Calculations on zinc-blende ZnS with DFT-LDA yield a bulk modulus of 86 GPa. Measurements on ZnS (F-43m) find a bulk modulus of 76.9 GPa (sphalerite).
Calculations on TaSiC2 (P-4m2, #115) with DFT (PBEsol) yield an atomic volume of 12 Å3/atom.
With PET-OMat-S (machine-learned potential), we obtain for calcite-type AlBO3 (R-3c) an elastic stiffness constant C44 of 92.98 GPa, a Poisson's ratio (Hill) of 0.240, a longitudinal sound speed in the polycrystalline material of 10.24 km/s, a polycrystalline shear wave velocity of 5.990 km/s and a Debye characteristic temperature from elastic data of 983.0 K.
With DFT (PBEsol), we obtain for Y2C (R-3m, #166) (under uniaxial strain of -3% in the [0001] direction) an atomic volume of 22 Å3/atom. Experiment gives unstrained Y2C (R-3m) a volume of 22.71 Å³/atom (diffraction).
Calculations on ordered AlP0.5As0.5 (P3m1, #156) (+2.4% (0001) biaxial strain) with DFT (PBEsol) yield a polycrystalline shear wave velocity of 3.696 km/s and a Debye characteristic temperature from elastic data of 433.4 K.
With GFN1-xTB (tight binding), we obtain for ordered Si0.5Sn0.5 (P-6m2, #187) an atomic volume of 27 Å3/atom.
Calculations on α-Sn (Fd-3m) (+3% biaxial strain in the (001) plane) with GFN1-xTB (tight binding) yield a strain energy E_s of 10.75 meV/atom and a ⟨σ_∥⟩ (tension positive) of 1.666 GPa.
Calculations on LiZnN (F-43m) with DFT (PBEsol) (remark: doubtful) yield an ε_∞ (isotropic average) of 7.860, a lattice thermal conductivity at room temperature, averaged over x, y and z of 14.99 W/mK, an average κ_L at room temperature (isotopically pure) of 17.74 W/mK and a long-wavelength refractive index n_∞ averaged over polarisation directions of 2.804.
Calculations on Al3NP2 (P3m1, #156) with DFT (PBEsol) yield an atomic volume of 17 Å3/atom.
Calculations on zinc-blende CdTe (F-43m, #216) (-1.2% (001) biaxial strain) with PBE+D3(BJ)+SOC yield a hole effective mass (harmonic mean over directions) of 0.094 m_e. Measurements on unstrained CdTe (F-43m) find a hole mass of 0.72 m_e.
With LAK, we obtain for CuAu-ordered InGaP2 (P-4m2) (-1.5% biaxial strain in the (001) plane) an atomic volume of 23 Å3/atom.
Calculations on tetragonal Pt2Si (+3% (001) biaxial strain, out-of-plane dimension fixed) with PET-MAD-S 1.6 (machine-learned potential) (remark: doubtful) yield a strain energy E_s of 33.27 meV/atom and a ⟨σ_∥⟩ (tension positive) of 10.82 GPa.
Calculations on B2 RuAl (Pm-3m) (-1.5% biaxial strain in the (111) plane) with DFT (PBE) yield a mean density of states in a window of roughly ±0.2 eV centred on E_F of 0.790 states/eV per atom, a mean Fermi velocity ⟨v_F⟩ of 5.556 10⁵ m/s, an unscreened plasma energy averaged over polarisation directions of 7.851 eV, a Drude ħω_p (ab-plane component) of 7.911 eV, a Drude ħω_p (c-axis component) of 7.730 eV and an orientation-averaged ρλ product of 5.518 10⁻¹⁶ Ω m².
With DFT (PBEsol), we obtain for ordered Sc0.5In0.5N (R3m, #160) (-1.6% (0001) biaxial strain) a polycrystalline shear wave velocity of 2.857 km/s and a Debye characteristic temperature from elastic data of 393.1 K.
Calculations on diamond (C) (+1% (001) biaxial strain) with GW (G0W0@PBEsol) yield a calculated energy band gap of 5.0 eV. When unstrained C (diamond, Fd-3m) is measured, the band gap is 5.5 eV (300 K).
Calculations on D022 VAl3 with PW91 yield a mean Fermi velocity ⟨v_F⟩ of 2.143 10⁵ m/s.